Within TM, the (11-20) surface of HgIn4As4Se in R3m (8.6 Å film) is found to have a conduction band minimum below the vacuum level of 4.08 eV. the SnPb₄Te₅(0 0 1) surface in I4/mmm (16.0 Å thin film) was studied in HSEsol, where its conduction band minimum below the vacuum level equals 3.71 eV. the AlGaN₂(0 1 0) surface in Cm (7.9 Å thin film) was studied in PBEsol+D3, where its conduction band minimum below the vacuum level equals 3.52 eV. Within OFR2, the TiZr₂O₆(1 0 1) surface in P4₂/mnm (8.5 Å thin film) is found to have a conduction band minimum below the vacuum level of 3.62 eV. the NiKCs₂F₆(1 1 0) surface in Fm-3m (9.4 Å thin film) was studied in HSE06 (remark: doubtful), where its conduction band minimum below the vacuum level equals 5.88 eV. Within r2SCAN, the (11-20) surface of KLiMnCl6 in P312 (9.3 Å film) (remark: doubtful: the cell's symmetry or starting geometry may have kept it from a lower structure) is found to have a conduction band minimum below the vacuum level of 6.99 eV. In experiments on InAs (F-43m), the electron affinity is 4.9 eV. The (001) surface of InAs in P42/mnm (6.5 Å film) was studied in HSEsol, where its conduction band minimum below the vacuum level equals 4.53 eV. Within PBEsol, the (110) surface of Rb2VF2Cl4 in C2/m (16.8 Å film) is found to have a conduction band minimum below the vacuum level of 5.08 eV. the Ge₂Si(1 0 1) surface in I4₁/amd (H-terminated 7.7 Å slab) was studied in HSE06@PBE, where its conduction band minimum below the vacuum level equals 2.96 eV. Within HSE06, the TiLu₂O₅(0 0 1) surface in Cmcm (10.3 Å thin film) is found to have a conduction band minimum below the vacuum level of 1.07 eV. Within PBEsol, an atomically thin sheet of CaOBr is found to have a conduction band minimum below the vacuum level of 4.48 eV. Within r2SCAN, a sheet of ZnBi2F12 is found to have a conduction band minimum below the vacuum level of 8.06 eV.